Simulation summary

r²SCAN run on triclinic ordered In0.75Al0.25P0.625As0.375 (P1, triclinic) finished: lattice constant a = 4.144 Å, b-axis lattice constant = 7.184 Å, c lattice constant = 14.40 Å
r²SCAN run on HfTi3Ni3Si5 (Pm) finished: lattice constant a = 6.610 Å, b-axis lattice constant = 3.507 Å, c lattice constant = 7.425 Å
r²SCAN run on Hf4ZrCu (P4/mmm) finished: lattice constant a = 3.149 Å, c lattice constant = 12.43 Å
r²SCAN run on VPt7Ge2 (I4/mmm) finished: lattice constant a = 3.949 Å, c lattice constant = 20.39 Å
r²SCAN run on orthorhombic ordered Ga0.5Al0.5P0.625As0.375 (Pmm2, orthorhombic) finished: lattice constant a = 3.920 Å, b-axis lattice constant = 7.840 Å, c lattice constant = 11.06 Å
r²SCAN run on orthorhombic La2MnRh3Sb4 (C222, orthorhombic), Ag substituting for Rh (5-fold site), 1-in-9 replacement finished: lattice constant a = 6.476 Å, b-axis lattice constant = 6.486 Å, c lattice constant = 10.74 Å, mean distance between the dopant and its 5 nearest neighbours = 2.794 Å, change in average atomic volume = 1.426 %
r²SCAN run on ZrPd3Ge2 (Pmc21), Na substituting for Zr, 1 in 4 finished: lattice constant a = 3.688 Å, b-axis lattice constant = 7.889 Å, c lattice constant = 6.767 Å, mean distance between the dopant and its 13 nearest neighbours = 2.981 Å, change in average atomic volume = -0.400 %
PBEsol run on tetragonal EuBi2O4Br (P4/mmm, tetragonal) finished: lattice constant a = 3.892 Å, c lattice constant = 9.148 Å [measured: a = 3.901, c = 9.179 Å (powder X-ray diffraction)]
r²SCAN run on trigonal Y2CuAl3 (P3m1, trigonal), Ni substituting for Cu, 1-in-4 replacement finished: lattice constant a = 4.430 Å, c lattice constant = 7.257 Å, mean distance between the dopant and its 10 nearest neighbours = 2.902 Å, change in average atomic volume = -0.329 %
r2SCAN+D3(BJ) run on monoclinic ordered Hf0.75Zr0.25S1.25Te0.75 (Pm, monoclinic), Bi substituting for Te (next to 2 Hf and 1 Zr), 1-in-6 replacement finished: lattice constant a = 6.411 Å, b-axis lattice constant = 3.757 Å, c lattice constant = 12.79 Å, mean distance between the dopant and its 3 nearest neighbours = 3.081 Å, change in average atomic volume = -0.127 %
HSE06+D3 run on In2Ga2SSe3 (Pm) finished: lattice constant a = 6.674 Å, b-axis lattice constant = 3.824 Å, c lattice constant = 8.649 Å, mass density = 4.961 g/cm³, average nearest-neighbor distance ⟨dNN⟩ = 2.461 Å, angle between the a and c axes of the conventional cell = 104.7 deg
PBEsol run on tetragonal Ti5RhCo4 (P4/mmm, tetragonal) finished: lattice constant a = 2.926 Å, c lattice constant = 15.25 Å, mass density = 7.352 g/cm³, average nearest-neighbor distance ⟨dNN⟩ = 2.557 Å, shortest interatomic distance = 2.541 Å
r2SCAN+D3(BJ) run on TiSn2Pt2Se10 (C2/m) finished: lattice constant a = 32.31 Å, b-axis lattice constant = 3.733 Å, c lattice constant = 5.923 Å, mass density = 6.811 g/cm³, average nearest-neighbor distance ⟨dNN⟩ = 2.557 Å, angle between the a and c axes of the conventional cell = 90.10 deg
r²SCAN run on tetragonal Y3AuZn2 (P4/mmm, tetragonal) finished: lattice constant a = 3.577 Å, c lattice constant = 10.66 Å, mass density = 7.237 g/cm³, average nearest-neighbor distance ⟨dNN⟩ = 3.076 Å, mean bond length at the Au site for 8-fold coordination = 3.093 Å
PBEsol run on orthorhombic NbRuCoAg (Pmmm, orthorhombic) finished: lattice constant a = 3.572 Å, b-axis lattice constant = 3.882 Å, c lattice constant = 4.068 Å
r²SCAN run on Ca3Al2P4 (C2/c), Pb substituting for Al, 1 in 8 finished: lattice constant a = 12.65 Å, b-axis lattice constant = 9.891 Å, c lattice constant = 6.587 Å, mean distance between the dopant and its 4 nearest neighbours = 2.680 Å, change in average atomic volume = 2.870 %
HSE06 run on monoclinic Ga2Si2O7 (P2_1/c, monoclinic) finished: lattice constant a = 4.745 Å, b-axis lattice constant = 9.423 Å, c lattice constant = 5.562 Å
r²SCAN run on tetragonal SrCu2Si2 (I4/mmm, tetragonal), Li substituting for Cu, 1-in-10 replacement finished: lattice constant a = 4.196 Å, c lattice constant = 9.902 Å, mean distance between the dopant and its 4 nearest neighbours = 2.548 Å, change in average atomic volume = 1.159 %
r²SCAN run on La3N2S (P-3m1) finished: lattice constant a = 3.832 Å, c lattice constant = 9.791 Å
r²SCAN run on layered LiNbO2, Na substituting for Li, 1-in-8 replacement finished: lattice constant a = 2.912 Å, c lattice constant = 10.57 Å, mean distance between the dopant and its 6 nearest neighbours = 2.202 Å, change in average atomic volume = 2.173 %
PBEsol run on Co23B6 (Fm-3m), Mn substituting for Co (next to 12 Co), 1 in 23 finished: lattice constant a = 10.29 Å, mean distance between the dopant and its 12 nearest neighbours = 2.474 Å, change in average atomic volume = 0.422 %
r²SCAN run on CuInHfO4 (Pmc21), Zr substituting for Hf, 1 in 4 finished: lattice constant a = 3.241 Å, b-axis lattice constant = 9.995 Å, c lattice constant = 5.468 Å, mean distance between the dopant and its 6 nearest neighbours = 2.148 Å, change in average atomic volume = -0.009 %
r²SCAN run on orthorhombic Zr2Al3 (Fdd2, orthorhombic), Ni substituting for Al (10-fold site), 1-in-18 replacement finished: lattice constant a = 9.566 Å, b-axis lattice constant = 13.91 Å, c lattice constant = 5.546 Å, mean distance between the dopant and its 10 nearest neighbours = 2.803 Å, change in average atomic volume = -0.902 %
PBEsol run on ZrPd2Zn2, (100)-cut slab, roughly 11 angstroms thick, using the ordered phase's crystallographic axes finished: lattice constant a = 2.840 Å, b-axis lattice constant = 7.356 Å, average nearest-neighbor distance ⟨dNN⟩ = 2.603 Å, separation of the outermost nuclei along the surface normal = 9.562 Å